crystal & space group & case & theory & remark & result & experiment \\
\hline
TaCeC₂ & Fd3̄m & - & r²SCAN & - & formation energy -0.50 eV/atom & - \\
GaV₃B₅ & P3̄m1 & - & a learned potential, on a structure that the potential relaxed and DFT didn't & - & volume by a learned potential, on a structure that it relaxed and DFT didn't 9.14 Å³ per atom; formation energy by a learned potential, on a structure that it relaxed and DFT didn't -0.647 eV per atom; energy above rivals by a learned potential, on a structure that it relaxed and DFT didn't 27 meV per atom & - \\
Ba-doped Ga₁₇In₁₉N₃₆ layer with a thickness of 30 nm & - & - & VASP (PBE+U) & - & level above the valence edge 1.027 eV; barrier to electron capture 0.00491 eV; log10 of the SRH lifetime -9.99 s & - \\
ErKTe₂ & R3̄m & - & HSE & 4f levels left out & theoretical least direct gap 3.08 eV & - \\
Ta₂N₃F & C2/m & - & r²SCAN, of the electrons alone & - & refractive index 2.610; birefringence 0.720 & - \\
H/Ge₂Si₃/H under 1% tensile strain at an electron density of 6×10¹² cm⁻² & - & - & VASP (PBE, rigid bands) & - & Stark shift of the gap 146 meV; gate voltage 1.10 V; capacitance-equivalent thickness 1.85 nm & - \\
Ga₂Ni₃Ba₅O₁₄ & P3̄m1 & - & r²SCAN+U & - & volume 13.7 Å³/atom & - \\
InAs: InAs with 4 As added, in charge state +1, structure b6c2d9 & - & - & our DFT code (PBEsol) & - & energy from the start 0.74 eV & - \\
MoNa₄O₅ & P1̄ & - & PET-MAD, harmonic (on a structure that the potential relaxed and DFT didn't) & - & lowest optical phonon at Γ (negative if imaginary) by a learned potential 39 cm⁻¹; highest phonon at Γ without the LO shift by a learned potential 761 cm⁻¹; lowest phonon among the waves that double the cell (negative if imaginary) by a learned potential 33 cm⁻¹; most imaginary phonon (negative, or 0 if there is none) by a learned potential 0 cm⁻¹; top of the phonon spectrum by a learned potential 779 cm⁻¹; mean phonon frequency by a learned potential 322 cm⁻¹ & - \\
KSiHS & Pnma & (101) surface & r²SCAN+rVV10 & - & surface energy 0.35 J/m2 & - \\
LiTb3MgNi3 & Cm & - & GGA-PBEsol & - & volume 19.9 Å³/atom & - \\
antifluorite potassium hexachlorostannate & - & - & r²SCAN+rVV10 & - & density 2.82 g/cm³; energy above competing phases 6 meV/atom; cohesive energy 3.25 eV/atom & density = 2.71 g/cm³ (cubic) \\
Cs2PdBr4F2 & I4/mmm & (213) surface & r²SCAN+rVV10 & - & surface energy 0.18 J/m2 & - \\
brown phase CuNd₂BaO₅ & - & - & r²SCAN & - & volume 14.6 Å³/atom & volume = 14.49 Å³/atom (diffraction) \\
TiZrCa₂O₆ & R3 & - & r²SCAN & - & net magnetic moment 0.00 μB/atom & - \\
4H polytype of SiC containing 10^20.5 Al dopant atoms/cm³ after growth at 2200 °C in a 10^−0.5 bar hydrogen ambient with anion share 1 & - & - & HSE06 defect energies in mass action & hydrogen from H2 or its compound with the anion, whichever gives it the lower chemical potential & log10 of the holes per cm³ 19.75; supersaturation 0.206 eV & - \\
gamma-germanium nitride & Fd3̄m & (100) facet, alternate slab termination & r²SCAN+rVV10 & - & surface energy 2.55 J/m2 & - \\
3-fold VO beside the dopant in La-doped polar HfO₂ with Δμ(O) = −4 eV & - & - & VASP (HSE06 single points, Freysoldt) & Fermi level 2 eV below the conduction edge & formation energy 2.28 eV & - \\
GaAs with 50% GaP, doped with 10^18.55 cm⁻³ Be, grown at 800 °C with anion share 0.57 and 10^−1 bar of hydrogen, annealed at 550 °C & - & - & HSE (33% exact exchange) defect energies in mass action & - & log10 of the holes per cm³ 18.55; log10 of the compensating charge per cm³ 14.1 & - \\
ErClF₂ & P4₂/mnm & - & PET-OMat corrected by r²SCAN, by classical dynamics & an upper limit & log ionic conductivity of F (or its upper limit) at 800 K in the perfect crystal -3.64 log₁₀ of S/cm & - \\
ThCu₂Ba₂Te₅ & C2/m & start: r²SCAN & G₀W₀@r²SCAN & - & least direct gap by G0W0 from r2SCAN 0.92 eV; excess of the least direct gap over the band gap by G0W0 from r2SCAN 0.14 eV & - \\
MgSiF6 & R-3 & - & GW (G₀W₀@r²SCAN) & - & theoretical band gap 13.69 eV & - \\
50% ZnTe-alloyed CdTe:As (N_As = 10^18.2 cm⁻³, T_growth = 1000 °C, anion share = 0.1) & - & - & VASP (PBEsol with hybrid band edges) & - & log10 of the holes per cm³ 17.88; acceptor level 0.0612 eV; log10 of the compensating charge per cm³ 17.38; supersaturation -0.626 eV & - \\
Pt₃Li & Pm3̄m & (111) facet & GGA-PBE & - & surface energy 1.40 J/m2 & - \\